DFT results

Within r²SCAN, orthorhombic ClCsO<sub>4</sub> (space group #63) is found to have a volume of 19.4 Å³ per atom. In the lab, ClCsO4 (F-43m) shows a volume of 21.01 Å³/atom (diffraction).
Within r²SCAN, monoclinic Ga<sub>3</sub>GePt<sub>8</sub> (space group #6) is found to have a volume of 15.0 Å³ per atom.
orthorhombic Bi<sub>2</sub>Ni<sub>3</sub>S<sub>2</sub> (space group #59) was studied in r²SCAN, where its volume equals 18.2 Å³ per atom. Experimentally, Bi2Ni3S2 (C2/m) has a volume of 18.28 Å³/atom (diffraction).
Within HSE06, orthorhombic Cs<sub>2</sub>KO<sub>6</sub>Os (space group #42) is found to have a volume of 19.1 Å³ per atom.
rhombohedral KO<sub>8</sub>S<sub>2</sub>Sc (space group #146) was studied in PBE0, where its volume equals 14.5 Å³ per atom.
cubic Co<sub>2</sub>NbSi (space group #225) was studied in r²SCAN, where its volume equals 12.6 Å³ per atom.
tetragonal F<sub>6</sub>HfNaRb (space group #129) was studied in r²SCAN, where its volume equals 17.7 Å³ per atom.
Within r²SCAN, Cs2AgEuCl6 (space group Fm-3m) is found to have a volume of 31.3 Å³ per atom.
Within PBE, hexagonal VZn<sub>2</sub> (space group #191) is found to have a volume of 14.5 Å³ per atom.
Within r²SCAN, Li2Pt (space group P63/mmc) is found to have a volume of 13.4 Å³ per atom. In the lab, Li2Pt (P6/mmm) shows a volume of 13.46 Å³/atom (diffraction).
La2MnO4 (space group I4/mmm) was studied in r2SCAN+U, where its volume equals 14.2 Å³ per atom.
Within r2SCAN+U+rVV10, hexagonal Cl<sub>6</sub>CoCsW (space group #187) is found to have a volume of 29.8 Å³ per atom.
Li2Mg2GeO5 (space group P21) was studied in PBEsol, where its volume equals 11.1 Å³ per atom.
Within PBE0, tetragonal AuFSr (space group #129) is found to have a volume of 21.1 Å³ per atom.
Within PBE, hexagonal Co<sub>4</sub>CuLa (space group #187) is found to have a volume of 14.7 Å³ per atom.
monoclinic O<sub>4</sub>OsRe (space group #12) was studied in r²SCAN, where its volume equals 10.7 Å³ per atom.
trigonal Ni<sub>3</sub>Pt<sub>2</sub>Sn<sub>4</sub> (space group #156) was studied in r²SCAN, where its volume equals 17.4 Å³ per atom.
MnCr2V3O6(OH)6 (space group P1) was studied in r²SCAN, where its volume equals 8.2 Å³ per atom.
tetragonal NTeTh (space group #129) was studied in r2SCAN+rVV10, where its volume equals 22.3 Å³ per atom.
Within r²SCAN, rhombohedral Cu<sub>5</sub>Ge<sub>5</sub>Sc<sub>3</sub>Y<sub>2</sub> (space group #160) (spin polarisation off) is found to have a volume of 17.5 Å³ per atom.
monoclinic GdLiO<sub>2</sub> (space group #12) was studied in r²SCAN, where its volume equals 11.5 Å³ per atom.
Th2Co11Ni6 (space group R-3m) was studied in r²SCAN, where its volume equals 12.8 Å³ per atom.
Within PBE, CrB-type BNb (spin polarisation off) is found to have a volume of 11.5 Å³ per atom. Experiment gives BNb (Cmcm) a volume of 11.39 Å³/atom (diffraction).
tetragonal BeCu<sub>2</sub>O<sub>3</sub> (space group #115) was studied in r²SCAN, where its volume equals 9.3 Å³ per atom.